Simulation summary

Calculations on Mg5In (Amm2) with r2SCAN+SOC yield a volume of 22.6 A^3/atom.
Calculations on GeSnC2 (P3m1, no. 156) with r2SCAN yield a volume of 14.6 A^3/atom.
With PET-OMat-S+D3(BJ) (machine-learned potential), we obtain for Zn5In2S8 (I-4m2, no. 119) (-1.6% [110] uniaxial strain) a volume of 21.2 A^3/atom.
With rev-vdW-DF2, we obtain for Ti3S3Se2Te (P3m1, no. 156) a volume of 21.0 A^3/atom.
With PET-OMat-S+D3(BJ) (machine-learned potential), we obtain for GaSb3S3Te3 (Pm) a volume of 26.5 A^3/atom.
Calculations on LaAlS3 (R-3c) (-1.5% uniaxial strain along [1-100]) with r2SCAN yield a volume of 20.4 A^3/atom.
Calculations on body-centered tetragonal indium with r2SCAN+rVV10 yield a volume of 25.8 A^3/atom. In the lab, In (I4/mmm) shows a volume of 25.49 Å³/atom (diffraction).
With PBEsol, we obtain for Cu4Zn2SiGeS8 (C2, no. 5) (+3% [010] uniaxial strain) a volume of 18.0 A^3/atom.
Calculations on WMoS4 (Cm, no. 8) with GFN1-xTB (tight binding) (remark: doubtful: it relaxed to a cell whose proportions differ from the given one's by over 8%) yield a volume of 17.2 A^3/atom.
With r2SCAN, we obtain for weberite Na2NiCrF7 (biaxially strained by -1% in the (001) plane) a volume of 12.1 A^3/atom. Measurements on unstrained Na2NiCrF7 (Imma) find a volume of 12.37 Å³/atom (diffraction).
With r2SCAN, we obtain for Ba2In5Al3 (P-4m2, no. 115) (under 1.5 GPa pressure) a volume of 26.7 A^3/atom.
With PBEsol, we obtain for Ti2PtCuAl2 (P-6m2, no. 187) (-2.4% [1-100] uniaxial strain) a volume of 14.6 A^3/atom.
Calculations on MgCoAl4O8 (F-43m, no. 216) with r2SCAN yield a volume of 9.5 A^3/atom.
Calculations on Sc2SSe2 (C2/m) with PET-MAD-S 1.6 (machine-learned potential) yield a volume of 23.2 A^3/atom.
Calculations on Hf4ZrVN4 (Cm) with HSE06 yield a volume of 13.3 A^3/atom.
With GFN1-xTB (tight binding), we obtain for copper a volume of 14.0 A^3/atom. In the lab, it shows a volume of 11.79 Å³/atom (293 K, diffraction).